Simulation summary

| compound | space group | system | experimental value | functional | remark | result |
|---|---|---|---|---|---|---|
| zinc-blende CdS | #216 | - | band gap 2.42 eV (sphalerite, 298 K) | GGA-PBEsol | doubtful | calculated band gap 1.01 eV |
| rock-salt MgS | - | ε_[001] = +2%, uniaxial | - | GGA-PBEsol | - | shear modulus (Hill average) 53.08 GPa; Young's modulus (Hill average) 128.7 GPa; energy relative to the unstrained cell 2.672 meV/atom; uniaxial stress, positive in tension 2.425 GPa; Poisson's ratio (Hill average) 0.212 |
| SiGe | P-6m2 | - | - | GGA-PBE | - | calculated smallest direct gap 0.418 eV |
| Be1 S2 Zn1 | #115 | ε_[100] = +1%, uniaxial | - | GGA-PBEsol | - | electron effective mass 0.40 electron masses |
| hcp Hf | P63/mmc | at 6 GPa | Hf (hex, P63/mmc) at ambient pressure: Debye temperature 252 K | GGA-PBEsol | - | elastic Debye temperature 244.6 K |
| AuCu3-type ScIn3 | Pm-3m | - | volume 22.18 Å³/atom (diffraction) | vdW-DF-C09 | - | volume 22.3 Å³ per atom |
| C2 Hf1 Ta1 | #123 | - | - | revPBE | - | formation energy -0.83 eV per atom |
| Cs2AgBiCl6 double perovskite | Fm-3m | - | volume 31.43 Å³/atom (293 K, diffraction) | GGA-PBEsol | - | volume 30.4 Å³ per atom |
| ZrHfC2 | P4/mmm | - | - | GGA-PBE | - | volume 12.8 Å³ per atom |
| breithauptite (NiSb) | P63/mmc | at 15 GPa | NiSb (P63/mmc) at ambient pressure: volume 17.28 Å³/atom (diffraction) | GGA-PBEsol | - | volume 15.3 Å³ per atom |
| Heusler TiNi2Ga | - | - | volume 12.71 Å³/atom (diffraction) | revTPSS | - | volume 12.2 Å³ per atom |
| ZnO | F-43m | -1.2% biaxial strain in the (001) plane | unstrained ZnO (zinc blende, F-43m): band gap 3.27 eV | HSE06@PBE | - | calculated band gap 2.44 eV |
| Ag1 Cu1 Ir1 Rh1 | #156 | - | - | r²SCAN | - | resistivity times mean free path, ρλ (mean over directions) 7.832 10⁻¹⁶ Ω m²; resistivity times mean free path, ρλ (in the basal plane) 6.911 10⁻¹⁶ Ω m²; resistivity times mean free path, ρλ (along c) 10.68 10⁻¹⁶ Ω m²; Poisson's ratio (Hill average) 0.334; longitudinal speed of sound in a polycrystal 4.704 km/s; transverse speed of sound in a polycrystal 2.347 km/s |
| B1 N1 | #187 | - | optical gap 6.04 eV (deep-UV cryogenic micro-photoluminescence of the exciton) | HSE06@PBE | - | calculated band gap 5.68 eV |
| 1T-PdTe2 | - | (0001) in-plane biaxial strain of +2.4%, no out-of-plane cell relaxation | - | GGA-PBE | - | density of states within about 0.2 eV of the Fermi level 0.497 states/eV per atom; mean Fermi velocity 5.894 10⁵ m/s; energy relative to the unstrained cell 12.78 meV/atom; mean in-plane stress, positive in tension 3.144 GPa |
| D022 TaAl3 | #139 | -3.6% (110) biaxial strain | - | r²SCAN | without LO-TO splitting | highest zone-center phonon 437 cm⁻¹ |
| B1 Ga1 P2 | #156 | - | - | PBE+D3(BJ)+SOC | doubtful: the gap is so narrow that the bands may be inverted | hole mass (harmonic mean over directions) 0.330 m_e |
| C1 In1 Ti2 | #194 | - | resistivity 20 μΩ cm (300 K) | r²SCAN | - | phonon-limited resistivity at 300 K 11.9 μΩ cm |
| MgPbS2 | P4/mmm | - | - | PET-OMAD-S (machine-learned potential) | doubtful: the cell and its end members may not have kept one structure | energy of mixing from PbS and MgS in the Fm-3m structure 159.1 meV/atom |
| antiperovskite La3InN | Pm-3m | - | - | TPSS | - | density of states within about 0.2 eV of the Fermi level 0.522 states/eV per atom |
| cubic KTaO3 | - | +2.4% (001) biaxial strain | - | PET-OMat-S (machine-learned potential) | - | energy relative to the unstrained cell 19.72 meV/atom; mean in-plane stress, positive in tension 9.505 GPa |
| cubic Li3Sb | - | ε_[110] = -0.8%, uniaxial | - | GGA-PBEsol | - | shear modulus (Hill average) 28.02 GPa; Young's modulus (Hill average) 66.06 GPa; energy relative to the unstrained cell 0.195 meV/atom; uniaxial stress, positive in tension -0.463 GPa; Poisson's ratio (Hill average) 0.179 |
| Mo1 Si2 Zr1 | #166 | - | - | GGA-PBEsol | - | formation energy -0.30 eV per atom |
| B3 N2 P1 | #119 | - | - | GLLB-SC | - | electron effective mass 0.45 electron masses |
| Y2ZnCu | Fm-3m | - | - | GGA-PBE | - | elastic Debye temperature 278.7 K; energy of mixing from YZn and YCu in the Pm-3m structure 9.823 meV/atom |
| half-Heusler TiPtGe | #216 | - | - | LAK | - | formation energy -0.96 eV per atom |
| Al3 As1 P2 | #119 | - | - | GGA-PBEsol | without LO-TO splitting | highest zone-center phonon 436 cm⁻¹ |
| B1 BaSe | - | at p = 1.5 GPa | BaSe (Fm-3m): bulk modulus 43 GPa (high-pressure x-ray diffraction) | PET-OMAD-S (machine-learned potential) | - | bulk modulus 43 GPa |
| ε-TiH2 | I4/mmm | - | TiH2 (Fm-3m): resistivity 71 μΩ cm (polycrystal, 298 K, AC impedance at 10 Hz) | r²SCAN | - | phonon-limited resistivity at 300 K 22.6 μΩ cm |
| rock-salt LiBr | Fm-3m | - | volume 20.81 Å³/atom (diffraction) | GGA-PBEsol | - | volume 19.8 Å³ per atom |
| MgSe | Cmc21 | - | MgSe (zinc blende, F-43m): band gap 4.05 eV (300 K) | HSE06@PBE | - | calculated band gap 3.56 eV |
| Co6 Nb1 W1 | #187 | - | - | r²SCAN | - | bulk modulus 286 GPa |